Simulation summary

At the WC level, Ga2AlAsSb2 (P3m1) (+1.5% biaxial strain in the (0001) plane) shows a V/N of 27.5 Å^3/atom.
At the PET-MAD-S 1.6 (machine-learned potential) level, NbW2Mo2 (Fmmm) (+2% uniaxial strain along [100]) shows a V/N of 16.4 Å^3/atom.
According to GGA-PBE, NaBiS2 (sodium bismuth sulfide) (#166) has a calculated energy band gap of 1.34 eV. Experimentally, NaBiS2 (alloy, Fm-3m) has a band gap of 1.4 eV (nanostructure, optical absorption).
According to r²SCAN, CoP (P63/mmc) has a density of 6.373 g/cc, a mean nearest-neighbor separation of 2.278 Å, a unit cell dimension a of 3.345 Å, a length of lattice vector c of 4.834 Å and a shortest Co nearest-neighbor distance of 2.278 Å. Experimentally, CoP (MnP type, Pnma) has a density of 6.24 g/cm³.